First-principles data

Q: What does vdW-DF3-opt2 give for NiPS$_3$ in #12?
A: The atomic volume is 17.9 A^3/atom.

Task: estimate the r2SCANh result for AgTe in #62.
Answer: atomic volume 26.8 A^3/atom
As measured, AgTe (Pnma) has a volume of 25.74 Å³/atom (diffraction).

Q: What does r2SCAN give for SrAuSi3 in I4mm?
A: The atomic volume is 19.4 A^3/atom.

Q: What does r2SCAN-L give for β-Ge$_3$N$_4$?
A: The atomic volume is 12.4 A^3/atom.

Task: estimate the HSEsol result for Na$_2$In$_2$SiS$_6$ in #9.
Answer: atomic volume 24.7 A^3/atom
When Na2In2SiS6 (Cc) is measured, the volume is 24.43 Å³/atom (293 K, diffraction).

Q: What does vdW-DF2 give for monoclinic MoO$_2$?
A: The atomic volume is 11.8 A^3/atom.
When it is measured, the volume is 10.83 Å³/atom (diffraction).

Q: What does r2SCAN give for B2 RhGa in Pm-3m?
A: The atomic volume is 13.6 A^3/atom.
When it is measured, the volume is 13.55 Å³/atom (diffraction).

Q: What does rVV10 give for cubic ZrW$_2$O$_8$ in #198?
A: The atomic volume is 18.3 A^3/atom.
As measured, ZrW2O8 (P213) has a volume of 17.44 Å³/atom (diffraction).

Task: estimate the PET-OMat (a learned potential that was trained on PBE), at its own relaxed structure and not DFT's result for hexagonal Pd$_2$Si.
Answer: atomic volume 14.4 A^3/atom
Experiment gives it a volume of 13.94 Å³/atom (diffraction).

Task: estimate the AM05 result for alpha-WB in I41/amd.
Answer: atomic volume 10.2 A^3/atom
In the lab, it shows a volume of 10.27 Å³/atom (diffraction).

Task: estimate the revPBE+D3 result for Yb2Ni12P7 in P-6.
Answer: atomic volume 11.7 A^3/atom
When it is measured, the volume is 12.36 Å³/atom (diffraction).

Task: estimate the revPBE+D3 result for Heusler Ru$_2$TiSn in #225.
Answer: atomic volume 14.9 A^3/atom